Computed values

Compound	Space group	Case	Functional	Remark	Result	lab value
AmI₂	No. 14	-	DFT-PBEsol	-	unit cell dimension a 7.236 Å; b 8.057 Å; cell parameter along the c axis 7.690 Å; crystal density 7.425 g/cc; mean NN distance 3.197 Å; angle between the a and c axes of the conventional cell 97.56 deg	a = 7.677, b = 8.311, c = 7.925 Å (diffraction, on the paper's own axes), density 6.6 g/cm³ (EuI2 type)
(100) Ba₂Ca₂SbBiS surface	No. 107	film thickness 13.0 Å	mBEEF	-	electron affinity (EA) 2.85 eV	-
Pt₄CuGa	No. 12	-	r2SCAN+SOC	-	DOS within ~0.2 eV of EF 0.486 states/eV per atom	-
RhPt2Ni2Al5	-	(110) film, about 8 Å thick (on the ordered crystal's own axes)	DFT-HSE06	-	electron work function 4.84 eV	-
(0001) Ni₂InGa₂ surface	No. 164	film thickness 9.7 Å	DFT-PBEsol	-	specific surface energy 1.50 J m-2	-
(110) Ba₄CaAg surface	No. 123	film thickness 11.6 Å	DFT-r2SCAN	-	specific surface energy 0.35 J m-2	-
YSc5Rh3Pd3	Imm2	-	PET-MAD-S 1.6 (machine-learned potential)	-	E_form -0.98 eV atom⁻¹	-
Ir₄Ni	No. 87	-	DFT-HSE06	-	calculated Eg 0.00 eV	-
ordered SnS₁.₅Se₀.₅	-	Bi substitutional on Se (Bi_Se) in a sheet, site fraction 1/6	DFT-r2SCAN	doubtful	ionisation energy 6.21 eV	-
LaIrO₄	No. 14	-	MACE-MPA-0 (machine-learned potential)	-	lowest q = 0 optical phonon frequency ν_opt (minus sign if imaginary) 40.72 cm^-1	-
Sc₂Rh₄ZnAgB	No. 107	-	DFT-PBEsol	-	atomic volume 14.2 Å³ per atom	-
Rh5AgIn4	P4/mmm	-	DFT-HSE06	-	DOS within ~0.2 eV of EF 0.240 states/eV per atom	-
Ba6CaMg	I4/mmm	(100) surface, 15.9 Å film	DFT (LDA)	-	electron work function 1.05 eV	-
YGaGe	P3m1	neutral Ga-on-Ge antisite, 24-atom cell	optB88-vdW	-	DOS within ~0.4 eV of EF 0.211 states/eV per atom	-
BaAl₂Ge₂	No. 139	-	AM05	-	DOS within ~0.4 eV of EF 0.240 states/eV per atom	-
Au2BrI	Cmme	-	evGW@r2SCAN	-	calculated widest gap in the density of states around EF 2.526 eV; calculated ε(lowest unoccupied) − ε(highest occupied) 2.526 eV	-
Pb₄CdTe₅	No. 12	-	DFT-r2SCAN	-	atomic volume 33.4 Å³ per atom	-
Ni	-	substitutional Re atom (Re_Ni), site fraction 1/27	PBEsol+DMFT	-	largest paramagnetic-state d-shell local moment at long times 0.320 μB; maximum equal-time d-shell moment 1.042 μB	-
MgAgBi	No. 129	-	DFT-PBEsol	-	DOS within ~0.4 eV of EF 0.229 states/eV per atom	-
Sc₃Zr₃MnAs₂	No. 157	-	DFT-PBEsol	-	unit cell dimension a 7.393 Å; cell parameter along the c axis 3.625 Å	-
Cs₃RbAg₂Bi₂	No. 6	-	mBEEF	doubtful: it includes the strain energy of another functional's geometry	E_form -0.43 eV atom⁻¹	-
(110) Mn₅ZnGa₄ surface	No. 123	film thickness 7.6 Å	HSE03	doubtful: it includes the strain energy of another functional's geometry	specific surface energy 0.74 J m-2	-
VHg₂Ga	No. 123	-	r2SCAN+SOC	-	atomic volume 17.5 Å³ per atom	-
GaAl₂AsSb₂	No. 119	-	HISS	-	conduction-band effective mass 0.13 m_0	-
RbNaMgO2	C2/c	(001) surface, 4.6 Å film	DFT-HSE06	-	specific surface energy 0.65 J m-2	-
LiSnS₂	No. 166	neutral Li interstitial (Liᵢ), 28 atoms per supercell	MS2	doubtful: the cells may differ in a second way, such as a distortion that only some of them made, so their differences needn't come from the stated change	DOS within ~0.4 eV of EF 0.143 states/eV per atom	-
(010) CuAlSSe surface	No. 9	film thickness 15.3 Å	HLE16	-	ionisation energy 7.06 eV	-
ordered HgS₀.₄Se₀.₆	No. 8	-	PET-MAD-S 1.6 (machine-learned potential)	-	Voigt–Reuss–Hill shear modulus 13.03 GPa; VRH-averaged elastic modulus E 35.90 GPa; maximum zone-centre phonon frequency ω_max of the modelled cell 261.7 cm^-1; Poisson's ratio (Voigt–Reuss–Hill average) 0.378; polycrystalline longitudinal sound velocity 2.944 km/s; transverse sound velocity vt of the polycrystalline aggregate 1.304 km/s	-
Fe₂Ga₂S₅	No. 194	two-dimensional crystal, 1 ML	r2SCAN+rVV10	not the ground state	mean NN distance 2.317 Å; thickness d from the bottommost to the topmost atom 11.90 Å; unit cell dimension a 3.597 Å	-
(112̄0) InCrO₂ surface	No. 166	film thickness 4.5 Å	DFT-r2SCAN	-	DOS within ~0.2 eV of EF 0.293 states/eV per atom; degree of spin polarisation around EF 68.86 %; maximum site-projected spin moment 2.529 μB	-
AgCuHgGeS4	I-4	As substituting for S, 1 in 16	DFT-r2SCAN	-	unit cell dimension a 5.640 Å; cell parameter along the c axis 10.85 Å; mean dopant–neighbour distance over the 4 closest atoms 2.459 Å; ΔV/V (per-atom volumes) 0.706 %	-
Ti4BiN2S	P-6m2	Sn substituting for Ti (site 1 of 2), 1 in 16	DFT (LDA)	doubtful: it includes the strain energy of another functional's geometry	substitutional energy 6.65 eV	-